Computed values

Crystal  Symmetry  System  Functional  Remark  Computed VBM–CBM gap [eV]  experiment
HfPtS4  P1  at 1.5 GPa  r2SCAN0  -  2.43  -
Ga2La  P6/mmm  (11-20) in-plane biaxial strain of -2.4%  DFT (PBEsol)  -  0.00  unstrained Ga2La (P6/mmm): band gap = 0 eV (a metal, no gap)
Hg2SeTe  P-4m2  -  SCAN+rVV10  -  0.00  -
ilmenite NbLiO3  -  +2.25% uniaxial strain parallel to [1-100]  GW (G0W0@HSE06)  -  6.31  unstrained NbLiO3 (trigonal, R3c): band gap = 4.2 eV (single crystal)
H4MnO2F2  C2/m  on the lattice of H4CuO2F2  rev-vdW-DF2  -  1.42  -
AlIn5N3As3  P3m1  -  MS-B86bl  -  0.00  -
FeZr4N2  Cmcm  magnetic ordering: ferromagnetic  r2SCAN meta-GGA  -  0.00  -
BaCu2O4  I41/a  -  HSE06 hybrid DFT  -  2.16  -
Föppl-structure LiO  -  P63/mmc symmetry prior to optimization  HSE06 hybrid DFT  -  4.37  optical gap = 3.0 eV (powder, 295 K, UV/Vis diffuse reflectance)
SbBS  R-3m  constrained to the SbBSe lattice  HISS  -  0.00  -
Cs2GeTe2  Ibam  -  DFT (PBEsol)  -  1.27  -
IrY4Se3  Cmmm  -  DFT (PBEsol)  -  0.00  -
In4N3P  Cm  -  HSE06 hybrid DFT  -  0.21  -
Ga2Fe6N  Fm-3m  -  HSE06 hybrid DFT  -  0.00  -
Y3Si2C2  I4/mmm  -  PBEsol+SOC  -  0.00  -
Al6CuNiPt2  P3m1  -  HSE06 hybrid DFT  -  0.00  -
InNi2Co2U  Imm2  -  r2SCAN+rVV10  -  0.00  -
Al4Cu2Ag  R-3m  -  HSE06 hybrid DFT  -  0.00  -
RuFe3Ga4  P4/mmm  -  r2SCAN meta-GGA  doubtful: it relaxed to a cell whose proportions differ from the given one's by over 8%  0.00  -
Ca2MnI6  P-31m  at 2 GPa  r2SCAN+rVV10  -  2.62  -
RbSeO2F  P2_1/m  -  PBEsol0  -  5.63  -
α-PbO2  -  -2.4% uniaxial strain parallel to [100]  DFT (PBEsol)  -  0.00  unstrained PbO2 (β, P42/mnm): optical gap = 1.7 eV
PtZrS4  P2/c  -  rVV10  doubtful: it relaxed to a cell whose proportions differ from the given one's by over 8%  0.89  -
SnCs2BrCl3I2  Cm  -  GW (G0W0@HSE06)  -  3.59  -
Zr2MoSe3Te3  P3m1  -  HSE06 hybrid DFT  -  0.00  -
Ta6AgAu  Pm-3  -  HSE06 hybrid DFT  -  0.00  -
Si8H19AlCl2N2  P2_1  -  HSE06+D3  -  4.41  -
HfMo4SiN2  P-6m2  -  DFT (PBEsol)  -  0.00  -
GaInAs2  P3m1  constrained to the InGaP2 lattice  HSE06 hybrid DFT  -  0.99  Ga0.5In0.5As (alloy, F-43m): band gap = 0.72 eV (polycrystal, 300 K, direct, n = 5e16 to 2.5e18 cm-3, photoconductivity)
Cu2YO4  I4_1/a  (001) in-plane biaxial strain of -1.5%  DFT (PBEsol)  -  0.00  -
PtCo6Rh  P4/mmm  -  r2SCAN-L  -  0.00  -
AlSe2  P1  -  HSE06+D3(BJ)  -  1.99  -